DFT results

CdInSbSe (R3m, #160) by PBEsol → lowest optical phonon at the zone centre (negative if imaginary) 31.51 cm⁻¹
As2SSc3 (Immm, #71), -3% biaxial strain in the (100) plane by r²SCAN → longest distance from Sc to its first shell of neighbours 2.685 Å, strain normal to the (100) plane 1.881 %
ordered Mg2RhSn0.5Ge0.5 (P-6m2, #187) by PET-MAD-S 1.6 (machine-learned potential) → bulk modulus 89 GPa
Co4N (Pm-3m), -1% uniaxial strain along [111] by PBEsol (remark: without LO-TO splitting) → top optical phonon 653 cm⁻¹
ordered Cs0.5Rb0.5LiS (P4mm, #99) by HSE06 → bulk modulus 21 GPa
TaAgGe2 (P4/nmm) by TM → volume 16.3 Å³ per atom
La4CuIn3 intermetallic (Pmm2, #25) by r²SCAN → lowest optical phonon at the zone centre (negative if imaginary) 26.36 cm⁻¹
La2PtSe (R-3m) by HSE06 (remark: without LO-TO splitting) → top optical phonon 145 cm⁻¹
Ag5Zn (P-6m2) by PET-MAD-S 1.6 (machine-learned potential) → elastic constant C44 26.39 GPa, Poisson's ratio (Hill average) 0.337, longitudinal speed of sound in a polycrystal 3.554 km/s, transverse speed of sound in a polycrystal 1.764 km/s, elastic Debye temperature 229.7 K
fluorite-type O2Pb by MS1 → volume 12.8 Å³ per atom [observed: O2Pb (P42/mnm): volume = 13.87 Å³/atom (diffraction)]
V5Cr intermetallic (Cmmm, #65) by PBEsol → bulk modulus 209 GPa
LiTiRuAs (F-43m) by PET-OMat-S+D3(BJ) (machine-learned potential) (remark: without LO-TO splitting) → top optical phonon 436 cm⁻¹